Computed values

compound & space group & system & observed & functional & remark & result \\
\hline
Al3Co2Ni & P4/mmm & - & - & PBEsol & - & volume per atom 11.4 A^3/atom \\
BBaFO3Zn & P-6 & - & a = 5.066 Å & r²SCAN & - & a 5.062 Å; lattice parameter c 4.294 Å; crystal density 4.890 g/cm³; mean nearest-neighbour (NN) spacing 1.770 Å \\
Al2MgO6Zr & P-3m1 & - & - & PBEsol & - & volume per atom 10.6 A^3/atom \\
cubic AsB & - & under uniaxial strain of +3% in the [001] direction, other dimensions fixed & - & HSE06 & - & lowest optical phonon frequency at Γ (imaginary shown as negative) 694.8 1/cm \\
Al2LaInSi & I4mm & - & - & PET-OMat-S (machine-learned potential) & doubtful: it relaxed to a cell whose proportions differ from the given one's by over 8% & bulk modulus K 64 GPa \\
In2LaN5Sc2 & C2/m & - & - & PBEsol & - & bulk modulus K 162 GPa \\
Ga2Al5InN8 & Pm & - & - & optB86b-vdW & - & hole effective mass m_h* harmonically averaged over directions 0.715 m_0 \\
AlAs4GaIn4Sb2 & P1 & - & - & MACE-MPA-0 (machine-learned potential) & - & lowest optical phonon frequency at Γ (imaginary shown as negative) 41.27 1/cm \\
Ag2Au3 & C2/m & - & - & EAM (force field) & - & lowest optical phonon frequency at Γ (imaginary shown as negative) 63.29 1/cm \\
Al2CuNi & R3m & - & - & EAM (force field) & doubtful: it relaxed to a cell whose proportions differ from the given one's by over 8%; without LO-TO splitting & ω_max(Γ) 295 1/cm \\
Al3Cu3S5Se & P31m & - & - & optB88-vdW & doubtful: it includes the strain energy of another functional's geometry & E_form -0.85 eV/atom \\
GeO8Sn3 & P-4m2 & - & - & DD-PBE0 & - & calculated minimum direct energy gap 4.325 eV \\
As2CaCu2La & P-3m1 & - & - & WC & doubtful: the average over energy may be far from the value at the Fermi level itself, and can even change the other way & electronic density of states near the Fermi level (within about 0.2 eV) 0.327 states/eV per atom \\
HfTaW2Mo4 & P4/mmm & - & - & PBEsol & - & bulk resistivity at room temperature 5.0 micro-ohm cm \\
LaGaOTe2 & Pca21 & - & - & MACE-MPA-0 (machine-learned potential) & - & volume per atom 25.3 A^3/atom \\
BeCd2ZnTe4 & R3m & - & - & PET-OMAD-S (machine-learned potential) & - & arithmetic mean of the Voigt and Reuss shear moduli 18.24 GPa; E_VRH 48.25 GPa; elastic stiffness c11 68.74 GPa; elastic stiffness c12 30.13 GPa; elastic stiffness c13 30.61 GPa; elastic stiffness c33 90.95 GPa \\
At6Cs2K3Rb & Cm & - & - & HSE06 & - & E_form -1.75 eV/atom \\
As2BaCs4Sb2Sr3 & Fmm2 & - & - & r²SCAN & - & average distance from Ba to its 4 nearest neighbors 3.342 Å \\
hcp Al & P63/mmc & - & Al (Fm-3m): resistivity = 2.65 μΩ cm (polycrystal, 293 K, handbook value); Al (fcc, Fm-3m): resistivity = 2.7 μΩ cm (bulk); Al (phase not stated): electron–phonon coupling constant = 0.38 (by McMillan's formula, from measured Tc with mu* = 0.13) & PBEsol & - & phonon-limited basal-plane resistivity at 300 K 2.828 micro-ohm cm; ρ_ph(300 K) along c 2.443 micro-ohm cm; λ 0.478; electron mean free path λ (300 K) 18.47 nm \\
MgO4Sr & C2 & - & - & AFQMC & - & cohesive energy of the solid 4.222 eV/atom \\
BaFe2NSi2 & I4/mmm & - & - & HSE06 & doubtful; without LO-TO splitting & ω_max(Γ) 970 1/cm \\
Ag2Zr & I4/mmm & - & - & rVV10 & - & electronic density of states near the Fermi level (within about 0.2 eV) 0.595 states/eV per atom; Fermi velocity averaged over the Fermi surface 2.430 10⁵ m/s \\
Br3ClCsInRb2 & Pm & - & - & r²SCAN & doubtful & hole effective mass m_h* harmonically averaged over directions 2.453 m_0 \\
SSe5Zr3 & P31m & - & - & HSE06+D3 & - & calculated band gap E_g 1.13 eV \\
Mg4AgAl & I422 & - & - & BEEF-vdW & - & electronic density of states near the Fermi level (within about 0.2 eV) 0.443 states/eV per atom \\
Br6CdLi2Sn & R3 & - & - & evGW0@r2SCAN & - & calculated minimum direct energy gap 4.357 eV \\
C3Si5 & I-42m & under uniaxial strain of +3% in the [001] direction & - & LDA & - & calculated band gap E_g 0.23 eV \\
Mo2Si2TiZr & P4mm & - & - & WC & doubtful: it includes the strain energy of another functional's geometry & E_form -0.59 eV/atom \\
Cd2Ge2P3Sb & C2 & - & - & PET-OMat-S+D3(BJ) (machine-learned potential) & without LO-TO splitting & ω_max(Γ) 370 1/cm \\
NaO2Rh & R3m & - & - & r²SCAN & - & E_form -1.34 eV/atom \\
CaCuGa2Pd & I-4m2 & - & - & r2SCAN-L & - & electronic density of states near the Fermi level (within about 0.2 eV) 0.443 states/eV per atom \\
Sb2S3 & P-3m1 & - & Sb2S3 (Pnma): volume = 24.33 Å³/atom (225 K, diffraction) & optB88-vdW & - & volume per atom 25.8 A^3/atom \\